Calculated properties

[optPBE-vdW] SnH2F2 (No. 4), In substituting for Sn, sublattice concentration 1/6: theoretical widest gap near the Fermi level = 2.304 eV, theoretical gap between filled and empty levels = 0.482 eV
[BLYP] TaLaBa2O6 (No. 148): theoretical widest gap near the Fermi level = 3.742 eV, theoretical gap between filled and empty levels = 3.742 eV
[mBJ] MgO2 (No. 205), Cd substituting for Mg, sublattice concentration 1/16: theoretical widest gap near the Fermi level = 6.034 eV, theoretical gap between filled and empty levels = 6.034 eV [measured: MgO2 (Pa-3): optical gap 4.41 eV (nanostructure, UV-Vis absorption)]
[DFT-HSE06] MoWSSe3 (No. 187): theoretical widest gap near the Fermi level = 1.035 eV, theoretical gap between filled and empty levels = 1.035 eV
[DFT-r2SCAN] CoRb3H6 (No. 225), neutral Rb monovacancy (12-fold site), periodic cell with 40 atoms: theoretical widest gap near the Fermi level = 2.306 eV, theoretical gap between filled and empty levels = 0.000 eV
[B1WC] Sn3Zr2S3Se7 (No. 1), neutral Se monovacancy (site 4 of 7), periodic cell with 30 atoms: theoretical widest gap near the Fermi level = 1.040 eV, theoretical gap between filled and empty levels = 1.040 eV
[HISS] TlNaFr2F6 (No. 225), neutral Tl monovacancy, periodic cell with 40 atoms: theoretical widest gap near the Fermi level = 5.975 eV, net spin moment of the cell = 3 μB
[DFT-HSE06] Al3GaIn3N7 (No. 160), neutral N monovacancy (site 5 of 7), periodic cell with 42 atoms: theoretical widest gap near the Fermi level = 1.384 eV, theoretical gap between filled and empty levels = 0.000 eV
[DFT (LDA)] Y2CsF7 (No. 65), O substituting for F (site 2 of 3), sublattice concentration 1/21: theoretical widest gap near the Fermi level = 5.172 eV, theoretical gap between filled and empty levels = 0.313 eV
[r2SCAN+rVV10] PbAuNaTe2 (No. 2), Bi substituting for Pb, sublattice concentration 1/6: theoretical widest gap near the Fermi level = 0.934 eV, theoretical gap between filled and empty levels = 0.000 eV
[DFT-HSE06] MgZn3SeTe3 (Pmm2), neutral Mg interstitial, 32-atom cell: theoretical widest gap near the Fermi level = 1.293 eV, theoretical gap between filled and empty levels = 1.293 eV
[HSE12s] V2BaP4O14 (No. 2) (remark: doubtful): theoretical widest gap near the Fermi level = 4.310 eV
[DFT-HSE06] InAgSTe (No. 24), Pb substituting for In, sublattice concentration 1/8: theoretical widest gap near the Fermi level = 0.323 eV, theoretical gap between filled and empty levels = 0.000 eV
[DFT-HSE06] Zn3CdS2Se2 (No. 6), Al substituting for Zn (site 2 of 3), sublattice concentration 1/12: theoretical widest gap near the Fermi level = 2.315 eV, theoretical gap between filled and empty levels = 0.000 eV
[DFT-HSE06] MnSe (P4/nmm), Cl substituting for Se, 1 in 16: theoretical widest gap near the Fermi level = 2.599 eV, theoretical gap between filled and empty levels = 0.000 eV [measured: undoped MnSe (NaCl type, Fm-3m): band gap 2.5 eV]
[HLE16] ZnCd5Se6 (No. 156): theoretical widest gap near the Fermi level = 1.875 eV, theoretical gap between filled and empty levels = 1.875 eV
[DFT-PBEsol] RuLi4H6 (No. 167), neutral antisite Ru on the Li sublattice (8-fold site), periodic cell with 44 atoms: theoretical widest gap near the Fermi level = 0.319 eV, theoretical gap between filled and empty levels = 0.000 eV
[DFT-HSE06] M-TaGdO4, K substituting for Ta, sublattice concentration 1/8: theoretical widest gap near the Fermi level = 3.331 eV, theoretical gap between filled and empty levels = 2.126 eV, net spin moment of the cell = 52 μB, largest spin moment on one atom = 6.848 μB
[DD-RSH-CAM] SnC2N2S2 (No. 2): theoretical widest gap near the Fermi level = 3.851 eV, theoretical gap between filled and empty levels = 3.851 eV [measured: optical gap 3.37 eV (powder, diffuse reflectance)]
[HISS] Mg3CdZn3O7 (Cm), neutral O vacancy (site 1 of 7), 28-atom cell: theoretical widest gap near the Fermi level = 3.020 eV, theoretical gap between filled and empty levels = 3.020 eV
[DFT-HSE06] ZrTeS4, free-standing 2D crystal: theoretical widest gap near the Fermi level = 1.828 eV, theoretical gap between filled and empty levels = 1.828 eV
[DFT-r2SCAN] CdZn3Se4 (Cm): theoretical widest gap near the Fermi level = 1.548 eV, theoretical gap between filled and empty levels = 1.548 eV [measured: CdZn3Se4 (alloy, F-43m): band gap 2.46 eV (film, 15 K, photoluminescence)]
[BLYP+D3] SrBa2Cl6 (No. 189), S substituting for Cl (12-fold site), dopant: S, 5.56%: theoretical widest gap near the Fermi level = 3.187 eV, theoretical gap between filled and empty levels = 0.285 eV
[WC] Hf2S3Se (Pm), neutral Se interstitial, 24-atom cell: theoretical widest gap near the Fermi level = 0.678 eV, theoretical gap between filled and empty levels = 0.678 eV